Simulation summary

DFT (PBE) run on PbZn2SSe2 [P-3m1] finished: calculated band gap = 0.00 eV
DFT (PBEsol) run on HfSiO4 [Fmmm], on the lattice of TiSiO4 finished: mean distance to the nearest neighbour = 1.675 Å, mean distance from the Hf site to its 4 nearest neighbours = 1.871 Å
rigid-ion Morse (force field) run on magnesium titanium trioxide (MgTiO3) [C2/m, #12] finished: volume = 11.4 Å³ per atom [measured: MgTiO3 (R-3): volume = 10.26 Å³/atom (diffraction)]
DFT (PBE) run on magnesium zinc selenide MgZnSe2 [Cm, #8], +1.2% uniaxial deformation along [001] finished: volume = 25.9 Å³ per atom
DFT-LDA run on BiCuSCl2 [Cmcm, #63], -1% uniaxial deformation along [100] finished: volume = 20.3 Å³ per atom [measured: unstrained BiCuSCl2 (Cmcm): volume = 21.81 Å³/atom (diffraction)]
DFT-LDA run on NbS2Cl2, freestanding sheet finished: electron affinity = 4.25 eV
DFT (PBEsol) run on cesium yttrium silver chloride Cs2YAgCl6 [Fm-3m, #225] finished: hole mass (harmonic mean over directions) = 0.837 m_e
DFT (PBE) run on magnesium germanium nitride (MgGeN2) [P21/c, #14], -2% (010) biaxial strain finished: calculated band gap = 2.23 eV [measured: MgGeN2 (Pna21): band gap = 4.28 eV (film, optical transmittance)]
PBE+D3(BJ) run on ZrSe2 [Pa-3] finished: energy of formation = -1.07 eV per atom
SCAN run on NbW [Cmmm], at 6 GPa finished: calculated band gap = 0.00 eV
SevenNet-0 (machine-learned potential) run on Zr3VC4 [Pm-3m] finished: longitudinal speed of sound in a polycrystal = 8.359 km/s, transverse speed of sound in a polycrystal = 4.789 km/s, elastic Debye temperature = 685.3 K
GW (G0W0 from PBE) run on Mg2PCl [R3m] finished: calculated smallest direct gap = 1.123 eV
DFT (r2SCAN) run on Hf-Zr-Al compound Hf2ZrAl [Pmm2, #25], +1.6% (010) biaxial strain finished: density of states within about 0.2 eV of the Fermi level = 0.772 states/eV per atom, mean Fermi velocity = 2.975 10⁵ m/s
r²SCAN+rVV10 run on Fe-Co-Sn compound FeCoSn2 [P6/mmm, #191] finished: density of states within about 0.4 eV of the Fermi level = 0.708 states/eV per atom, spin polarisation near the Fermi level = -27.46 %, largest spin moment on one atom = 2.550 μB
DFT (PBEsol) run on Cs2ClBr [C2/m, #12] finished: mean electron mass = 0.38 electron masses
DFT (PBE) run on Co2HfSi2 [I4/mmm] finished: lattice constant a = 3.736 Å, lattice constant c = 9.636 Å, density = 8.706 g/cm³, mean distance to the nearest neighbour = 2.373 Å, shortest distance from Hf to its first shell of neighbours = 2.887 Å, longest distance from Hf to its first shell of neighbours = 3.048 Å
PET-OMat-S (machine-learned potential) run on Zr-Ir-Hg compound ZrIr4Hg [F-43m, #216] (remark: without LO-TO splitting) finished: top optical phonon = 254 cm⁻¹
SevenNet-l3i5 (machine-learned potential) run on osmium ruthenium boride OsRu3B8 [Amm2, #38] finished: energy of formation = -0.28 eV per atom
PBE0@PBE run on ZrLi4CO6 [C2, #5], at p = 16 GPa finished: calculated band gap = 7.08 eV
MACE-MPA-0 (machine-learned potential) run on VTa2C2Si [I4mm, #107] finished: bulk modulus = 236 GPa
DFT (r2SCAN) run on MoSi2-type CuHf2, ε_biax = +1.6% in the (001) plane, all other strains zero finished: density of states within about 0.2 eV of the Fermi level = 0.489 states/eV per atom, mean Fermi velocity = 3.826 10⁵ m/s, energy relative to the unstrained cell = 8.192 meV/atom, mean in-plane stress, positive in tension = 4.327 GPa
PBE+D3(BJ) run on HfNBr [Pmmn] finished: longest distance from Hf to its first shell of neighbours = 2.128 Å
DFT (PBE) run on WSeTe, freestanding sheet finished: electron affinity = 3.62 eV
GW (G0W0 from PBE) run on tungstia (WO3) [Pm-3m, #221] finished: calculated smallest direct gap = 2.155 eV [measured: WO3 (P21/c): smallest direct gap = 3.5 eV (direct optical gap, photoelectrochemical)]
PBE+U run on nickel indium vanadium oxide Ni2InVO6 [R3, #146] finished: largest spin moment on one atom = 1.760 μB
DFT (PBEsol) run on Cu2ClI [P3m1, #156] finished: lowest optical phonon at the zone centre (negative if imaginary) = 27.74 cm⁻¹
GFN1-xTB (tight binding) run on Sn2GeSi5 [R3m, #160], -1% (100) biaxial strain finished: energy relative to the unstrained cell = 1.994 meV/atom, mean in-plane stress, positive in tension = -1.291 GPa
DFT (r2SCAN) run on iron orthotantalate (FeTaO4) [P21/c, #14] (remark: not the ground state) finished: volume = 11.2 Å³ per atom
rev-vdW-DF2 run on vanadium molybdenum sulfide VMo3S8 [P-6m2, #187], at the lattice parameters of TaMo3S8 finished: net moment = 0.06 μB per atom
DFT-LDA run on potassium titanium selenide KTiSe2 [R3m, #160], -4.5% (0001) biaxial strain finished: calculated band gap = 0.00 eV
SevenNet-l3i5 (machine-learned potential) run on strontium zirconium tin oxide Sr2ZrSnO6 [Pmm2, #25] finished: volume = 14.4 Å³ per atom
SevenNet-0 (machine-learned potential) run on Ge3Hf3N8 [Cc, #9] finished: lowest optical phonon at the zone centre (negative if imaginary) = 58.46 cm⁻¹